Calculations on BaSrMn2O6 [P-6m2, No. 187] (under uniaxial strain of +1.2% in the [1-100] direction) with PBE (remark: not the ground state) yield a net moment of 0.60 μB/atom.
Calculations on In2PSb [P-4m2] with PBE (remark: doubtful) yield a shear modulus (Hill average) of 22.10 GPa, a Young's modulus (Hill average) of 57.08 GPa, an elastic constant C11 of 76.84 GPa, an elastic constant C12 of 25.38 GPa, an elastic constant C13 of 34.69 GPa and an elastic constant C33 of 68.06 GPa.
Calculations on MnPtTe2 [P-3m1, No. 164] (under uniaxial strain of -1.5% in the [11-20] direction) with PBE yield a density of states within about 0.4 eV of the Fermi level of 0.655 states/eV per atom, a largest spin moment on one atom of 3.628 μB, an energy relative to the unstrained cell of -0.479 meV/atom and a uniaxial stress, positive in tension of 0.255 GPa.
With PBE, we obtain for ordered AlP0.5As0.5 [R3m, No. 160] a bulk modulus of 74 GPa.
With LDA, we obtain for SnGe2SiO8 [C2/m] (-1.5% biaxial strain in the (001) plane) a hole mass (harmonic mean over directions) of 1.377 m_e, an energy relative to the unstrained cell of 5.413 meV/atom and a mean in-plane stress, positive in tension of -6.182 GPa.
Calculations on ordered GaP0.25As0.75 [I-42m, No. 121] with HSE06@PBE yield a theoretical smallest direct gap of 1.212 eV. In the lab, GaP0.25As0.75 (alloy, F-43m) shows a band gap of 1.72 eV (film, photoluminescence).
Calculations on Zr3GeO8 [C2/m, No. 12] with PBE+rVV10L yield an energy of formation of -2.98 eV/atom.
With PBEsol, we obtain for ordered Hf0.5Ti0.5O2 [P21/c, No. 14] a theoretical band gap of 2.11 eV. As measured, Hf0.5Ti0.5O2 (orthorhombic, Pbcn) has an optical gap of 3.42 eV (film, annealed, indirect allowed transition, XPS Hf:Ti 0.38:0.62, optical absorption).
With PBEsol, we obtain for zinc-blende InAs [F-43m] (-3% biaxial strain in the (001) plane) an energy relative to the unstrained cell of 12.38 meV/atom and a mean in-plane stress, positive in tension of -2.421 GPa.
With PBE, we obtain for Hf2ZrSiO8 [Pmm2, No. 25] a theoretical smallest direct gap of 1.651 eV.
Calculations on Hg4SSeTe2 [P3m1] with PBE yield a volume of 33.2 Å³/atom.
With SevenNet-l3i5 (machine-learned potential), we obtain for Cr3NiPb4 [P-3m1, No. 164] (remark: without LO-TO splitting) a top optical phonon of 197 cm-1.
Calculations on K2TaBiO6 [Fm-3m, No. 225] (in the K2TaNbO6 lattice) with PBEsol yield a theoretical band gap of 1.40 eV.
Calculations on Fe2OF3 [Cmcm] (-0.5% biaxial strain in the (001) plane) with PBE (remark: not the ground state) yield a net moment of 1.50 μB/atom.
With r2SCAN, we obtain for Sn2PbSi5 [Cmm2, No. 35] (+1% isotropic strain within the (001) plane) a lattice constant a of 8.329 Å, a lattice constant b of 8.448 Å, a lattice constant c of 5.884 Å, a density of 4.693 g/cm³, a mean distance to the nearest neighbour of 2.500 Å and a shortest distance from Pb to its first shell of neighbours of 2.632 Å.
Calculations on a nanosheet of VSeTe with MACE-MPA-0 (machine-learned potential) (remark: without LO-TO splitting) yield a top optical phonon of 276 cm-1.
Calculations on strontium chloride [I41/amd, No. 141] with PBEsol yield an energy relative to the Pnnm structure of 14.02 meV/atom.
With PBE, we obtain for HfTiC [R3m] (-1% biaxial strain in the (0001) plane) a lattice constant a of 3.167 Å, a lattice constant c of 15.15 Å, a density of 9.022 g/cm³, a mean distance to the nearest neighbour of 2.166 Å, a shortest distance from Hf to its first shell of neighbours of 2.265 Å and a longest distance from Hf to its first shell of neighbours of 2.265 Å.
With PBEsol, we obtain for TiMo5 [P2/m, No. 10] a density of states within about 0.2 eV of the Fermi level of 0.604 states/eV per atom.
Calculations on anatase titanium dioxide (-1% isotropic strain within the (100) plane) with SevenNet-l3i5 (machine-learned potential) yield an energy relative to the unstrained cell of 1.970 meV/atom and a mean in-plane stress, positive in tension of -2.771 GPa.
With SevenNet-l3i5 (machine-learned potential), we obtain for zinc-blende SiGe [F-43m] a Vickers hardness (empirical estimate) of 6.019 GPa, a longitudinal speed of sound in a polycrystal of 5.882 km/s, a transverse speed of sound in a polycrystal of 3.229 km/s and an elastic Debye temperature of 383.2 K.
Calculations on HfNb4C2N3 [R3m, No. 160] (pressurized to 16 GPa) with SevenNet-0 (machine-learned potential) yield a volume of 10.8 Å³/atom.
Calculations on IrCu2 [P-3m1, No. 164] with PBE yield a lowest optical phonon at the zone centre (negative if imaginary) of 85.95 cm⁻¹.
With PBE+D3(BJ), we obtain for MoVS4 [P-6m2, No. 187] a density of states within about 0.2 eV of the Fermi level of 0.306 states/eV per atom, a spin polarisation near the Fermi level of -37.65 % and a largest spin moment on one atom of 0.708 μB.
With GFN1-xTB (tight binding), we obtain for platinum disulfide [P-3m1, No. 164] (remark: without LO-TO splitting) a top optical phonon of 257 cm-1. Experiment gives PtS2 (P-3m1) a highest zone-centre phonon of 343 cm⁻¹ (film, Raman).
Calculations on silicon carbide [P-6m2, No. 187] with PBE yield an energy of formation of 1.04 eV/atom. Measurements on SiC (β, cubic, F-43m) find a formation enthalpy of -65.3 kJ/mol, or -0.338 eV/atom (298 K).
Calculations on TaSiC2 [P63mc, No. 186] (+2.4% isotropic strain within the (0001) plane) with PBEsol yield a lattice constant a of 3.282 Å, a lattice constant c of 10.78 Å, a density of 7.697 g/cm³, a mean distance to the nearest neighbour of 1.977 Å, a shortest distance from Si to its first shell of neighbours of 1.950 Å and a longest distance from Si to its first shell of neighbours of 1.955 Å.
With PET-OMAD-S (machine-learned potential), we obtain for Ta6VC7 [Immm, No. 71] a shear modulus (Hill average) of 161.0 GPa, a Young's modulus (Hill average) of 410.0 GPa, a Poisson's ratio (Hill average) of 0.274, a longitudinal speed of sound in a polycrystal of 6.169 km/s, a transverse speed of sound in a polycrystal of 3.445 km/s and an elastic Debye temperature of 518.6 K.
With MS2, we obtain for a nanosheet of tungsten ditelluride (+1% in-plane uniaxial strain perpendicular to the shortest lattice vector) a work function of 4.54 eV.
With PW91, we obtain for TaW3Se6Te2 [Pm] (remark: doubtful) a density of states within about 0.4 eV of the Fermi level of 0.276 states/eV per atom.
Calculations on Nb2CuAl [Pmmm, No. 47] with LDA yield a density of states within about 0.2 eV of the Fermi level of 0.648 states/eV per atom and a mean Fermi velocity of 3.895 10⁵ m/s.
Calculations on TaNb3N4 [Pmm2] (+3% uniaxial strain along [010]) with PBE yield a volume of 11.2 Å³/atom.